Simulation summary

Q: What does r2SCAN+D3(BJ) give for Rb2TaF4 in I4/mmm (on the lattice of Rb2VF4)?
A: The density of states within about 0.4 eV of the Fermi level is 0.635 states/eV per atom.

Task: estimate the WC result for C2Ge6PbSi7 in Imm2, #44.
Answer: density of states within about 0.4 eV of the Fermi level 0.226 states/eV per atom

Task: estimate the HSE06 hybrid DFT result for TiTaNbC3 in P-3m1.
Answer: density of states within about 0.4 eV of the Fermi level 0.250 states/eV per atom, shear modulus (Hill average) 236.0 GPa, Young's modulus (Hill average) 567.4 GPa, elastic constant C11 628.1 GPa, elastic constant C12 151.8 GPa and elastic constant C13 176.5 GPa

Task: estimate the DFT-LDA result for Ge2SSeTe2 in P3m1.
Answer: density of states within about 0.4 eV of the Fermi level 0.510 states/eV per atom

Task: estimate the HSE06+D3(BJ) result for Se7Ta4Te in P3m1, #156.
Answer: density of states within about 0.4 eV of the Fermi level 0.395 states/eV per atom

Q: What does r2SCAN meta-GGA give for Hf2Nb3Pd3Ti3Zr in Cmm2, #35?
A: The density of states within about 0.4 eV of the Fermi level is 0.922 states/eV per atom, the highest zone-centre vibration of the computed cell is 246.4 cm⁻¹ and the energy of mixing from HfTiNbPd and ZrTiNbPd in the P4mm structure is 0.408 meV/atom.

Q: What does MN15-L give for Pd5Sn7 in I4mm, #107?
A: The density of states within about 0.4 eV of the Fermi level is 0.350 states/eV per atom.

Task: estimate the DFT-LDA result for CoFe2Ir6 in P-31m, #162.
Answer: density of states within about 0.4 eV of the Fermi level 1.191 states/eV per atom, spin polarisation near the Fermi level -2.62 % and largest spin moment on one atom 2.314 μB

Q: What does HSE06 hybrid DFT give for AlCaGaZn2 in C2, #5?
A: The density of states within about 0.4 eV of the Fermi level is 0.302 states/eV per atom.

Task: estimate the DFT-LDA result for RuSbAs in P21/c.
Answer: density of states within about 0.4 eV of the Fermi level 0.695 states/eV per atom

Task: estimate the r2SCAN+SOC result for Ge4SiSn7 in P3m1, #156.
Answer: density of states within about 0.4 eV of the Fermi level 0.094 states/eV per atom

Task: estimate the PBEsol+SOC result for Au4Nb3V in I4/mmm, #139.
Answer: density of states within about 0.4 eV of the Fermi level 0.941 states/eV per atom, largest spin moment on one atom 1.089 μB and largest orbital moment on one atom, in size 0.010 μB

Task: estimate the rVV10 result for Zr3Te3SSe2 in Cm.
Answer: density of states within about 0.4 eV of the Fermi level 0.270 states/eV per atom, shear modulus (Hill average) 18.47 GPa, Young's modulus (Hill average) 45.71 GPa, highest zone-centre vibration of the computed cell 274.1 cm⁻¹, energy of mixing from Zr3S4Se2 and Zr3Te4Se2 in the Cm structure 9.728 meV/atom and Poisson's ratio (Hill average) 0.237

Q: What does GGA-PBEsol give for Hf2Mg3Pd6Zr in Immm, #71?
A: The density of states within about 0.4 eV of the Fermi level is 0.606 states/eV per atom.

Task: estimate the r2SCAN meta-GGA result for GaGeMg2 in C2, #5.
Answer: density of states within about 0.4 eV of the Fermi level 0.179 states/eV per atom and highest zone-centre vibration of the computed cell 289.2 cm⁻¹

Q: What does GGA-PBEsol give for CSi3 in P3m1, #156?
A: The density of states within about 0.4 eV of the Fermi level is 0.209 states/eV per atom.

Task: estimate the AM05+SOC result for AlB2-type ZrB2 in P6/mmm.
Answer: density of states within about 0.4 eV of the Fermi level 0.105 states/eV per atom

Q: What does r2SCAN+D3(BJ) give for HfZr3Se6Te2 in P3m1?
A: The density of states within about 0.4 eV of the Fermi level is 0.184 states/eV per atom.

Q: What does r2SCAN meta-GGA give for rock salt tin antimonide?
A: The density of states within about 0.4 eV of the Fermi level is 0.385 states/eV per atom.

Task: estimate the GGA-PBEsol result for BaGe2Mn2 in I4/mmm, #139.
Answer: density of states within about 0.4 eV of the Fermi level 0.647 states/eV per atom, spin polarisation near the Fermi level -39.16 % and largest spin moment on one atom 2.270 μB
As measured, BaGe2Mn2 (I4/mmm) has an ordered moment of 3.6 μB (for Mn, 2 K, neutron diffraction).

Task: estimate the HSE06 hybrid DFT result for AlCZr2 in R3m, #160.
Answer: density of states within about 0.4 eV of the Fermi level 0.288 states/eV per atom

Task: estimate the revTPSS result for NbO12Y6 in R-3, #148.
Answer: density of states within about 0.4 eV of the Fermi level 0.585 states/eV per atom

Q: What does HSE06 hybrid DFT give for AgRhTe4 in P2/m, #10?
A: The density of states within about 0.4 eV of the Fermi level is 0.252 states/eV per atom.

Q: What does HSE06 hybrid DFT give for SrCaY4Ag4Au2 in Imm2?
A: The density of states within about 0.4 eV of the Fermi level is 0.561 states/eV per atom.

Task: estimate the vdW-DF-C09 result for Au2MoRu2Ta in Amm2, #38.
Answer: density of states within about 0.4 eV of the Fermi level 0.699 states/eV per atom

Q: What does DFT-LDA give for Al6NbPt4Ta in I4/mmm, #139?
A: The density of states within about 0.4 eV of the Fermi level is 0.342 states/eV per atom.

Q: What does DFT-LDA give for B5Ga2N6P in R3m, #160?
A: The density of states within about 0.4 eV of the Fermi level is 0.044 states/eV per atom.

Task: estimate the GGA-PBEsol result for Bi2In4SbSe in I-42m, #121.
Answer: density of states within about 0.4 eV of the Fermi level 0.279 states/eV per atom, shear modulus (Hill average) 9.77 GPa, Young's modulus (Hill average) 26.92 GPa, elastic constant C11 48.32 GPa, elastic constant C12 32.26 GPa and elastic constant C13 31.14 GPa

Q: What does HSE06 hybrid DFT give for AlCo2Ni in P4/mmm, #123 (remark: doubtful: it relaxed to a cell whose proportions differ from the given one's by over 8%)?
A: The density of states within about 0.4 eV of the Fermi level is 0.288 states/eV per atom, the spin polarisation near the Fermi level is -1.40 % and the largest spin moment on one atom is 1.992 μB.

Task: estimate the GGA-PBEsol result for AlIn3Ti6Zn2 in I4mm, #107.
Answer: density of states within about 0.4 eV of the Fermi level 0.906 states/eV per atom

Q: What does r2SCAN meta-GGA give for Fe2CuAl3 in P4/mmm?
A: The density of states within about 0.4 eV of the Fermi level is 0.745 states/eV per atom and the largest spin moment on one atom is 0.000 μB.

Task: estimate the HSE06 hybrid DFT result for HfN6Y4Zr in C2/m, #12.
Answer: density of states within about 0.4 eV of the Fermi level 0.161 states/eV per atom, shear modulus (Hill average) 153.6 GPa, Young's modulus (Hill average) 368.5 GPa, highest zone-centre vibration of the computed cell 583.1 cm⁻¹, energy of mixing from Y2HfN3 and Y2ZrN3 in the Immm structure -0.607 meV/atom and Poisson's ratio (Hill average) 0.200